Calculated properties

Ba₃Ca₄O₇ (No. 71) was studied in DFT-LDA (remark: doubtful: it includes the strain energy of another functional's geometry), where its E_form equals -3.03 eV atom⁻¹.

ZnO (No. 156) (+2.4% (0001) biaxial strain, out-of-plane dimension fixed) was studied in HSE, where its average nearest-neighbour interatomic distance equals 2.006 Å, its shortest Zn–X distance (X in the first shell) equals 2.002 Å and its longest Zn bond length in the first coordination shell equals 2.014 Å.

Ta3MoCo2 (Fmm2) was studied in rSCAN, where its calculated band-gap energy equals 0.00 eV.

Ba₂GeS₄ (No. 11) was studied in PET-OMat-S (machine-learned potential), where its V/N equals 28.9 Å³ per atom. Experiment gives Ba2GeS4 (Pnma) a volume of 26.92 Å³/atom (diffraction).

Within HSE, LaZnAl (No. 74) (remark: doubtful: it includes the strain energy of another functional's geometry) is found to have an E_form of -0.47 eV atom⁻¹.

Within WC, ordered Rb₀.₅Li₀.₅Br (No. 71) (-0.75% [100] uniaxial strain) is found to have a calculated Eg (direct) of 4.170 eV.

Within GGA-PBEsol, Hf₃C₂O (No. 164) is found to have a bulk modulus B of 225 GPa.

Within HSE, CaScCo₂Pb₂ (No. 164) is found to have a bulk modulus B of 69 GPa.